Calculated properties

Compound  Space group  System  Functional  Result  expt.
Ga7InSe6S2  P3m1  at 0.5 GPa  DD-r2SCANH  computed lowest direct bandgap 2.103 eV  -
CdPbNa2Cl6  R3  -  evGW0@PBEsol  computed lowest direct bandgap 5.847 eV  -
palmierite-type V2Ba3O8  -  at 12 GPa  HSE06  computed lowest direct bandgap 5.716 eV  V2Ba3O8 (rhombohedral, R-3m) at ambient pressure: optical gap 4.0 eV (fundamental absorption boundary, optical absorption)
w-BN  -  +3.38% shear strain between [1-100] and [11-20]  LDA  computed lowest direct bandgap 7.848 eV  BN (hexagonal (layered), P63/mmc): smallest direct gap 6.42 eV (film, 300 K, photocurrent excitation spectroscopy)
AlGa3Sb4  Amm2  +2.4% uniaxial strain along [001]  HSEsol  computed lowest direct bandgap 0.885 eV; strain energy 3.424 meV per atom; applied uniaxial stress (σ > 0 for tension) 1.651 GPa  -
Na2H2ClF3  Pm  +3% biaxial strain in the (001) plane  r2SCAN  computed lowest direct bandgap 5.645 eV  -
Pb5Ge2S5Se2  R3m  -  GW (G0W0@r2SCAN)  computed lowest direct bandgap 0.623 eV  -
Ga3ScZn2O8  R-3m  -  HSE06  computed lowest direct bandgap 4.482 eV  -
SnGe2Si5  P-42m  +1% uniaxial strain along [001]  LAK  computed lowest direct bandgap 0.796 eV  -
Ca4NAsTe  Cmcm  -  r2SCAN  computed lowest direct bandgap 1.383 eV  -
CoSbS4  C2/m  -  HSE06  computed lowest direct bandgap 1.582 eV  -
Al3BN2P2  P-4m2  at 12 GPa  r2SCAN  computed lowest direct bandgap 0.674 eV  -
ZnCd4Te5  R3m  -  HSE06  computed lowest direct bandgap 1.556 eV  Cd0.8Zn0.2Te (alloy, F-43m): optical gap 1.57 eV (300 K, transmission cut-on energy, optical transmission)
BiSbTe2Br2  Pm  -  vdW-DF3-opt2  computed lowest direct bandgap 0.847 eV  -
Li6S2Se  I4/mmm  -  DD-RSH-CAM  computed lowest direct bandgap 5.292 eV  -
RhNaK2I4Br2  C2/m  -  LDA  computed lowest direct bandgap 1.228 eV  -
SnPtScLi  F-43m  +2% biaxial strain in the (001) plane  HSE06  computed lowest direct bandgap 1.668 eV  -
SiC  P-6m2  -2% uniaxial strain along [0001]  GW (G0W0@r2SCAN)  computed lowest direct bandgap 2.728 eV  unstrained SiC (3C, F-43m): smallest direct gap 6.0 eV (298 K)
HfCaNa2Te4  P2/m  -0.8% biaxial strain in the (001) plane  HSE06  computed lowest direct bandgap 0.824 eV; strain energy 0.850 meV per atom; mean in-plane normal stress in the tension-positive convention -0.562 GPa  -
alpha-WCl6  -  at 2 GPa  HSE06+D3  computed lowest direct bandgap 2.561 eV  -
Sr2BN2H  R-3m  on the lattice of Ba2BN2H  LDA  computed lowest direct bandgap 2.845 eV  -
Zn2STe  R3m  -  PBEsol+U  computed lowest direct bandgap 0.546 eV  -
Pb2GeSiO8  C2/m  -  B3PW91  computed lowest direct bandgap 1.599 eV  -
ZnCdMg2Te4  Pmm2  +1.12% shear strain between [010] and [100]  GW (G0W0@HSE06)  computed lowest direct bandgap 2.857 eV  -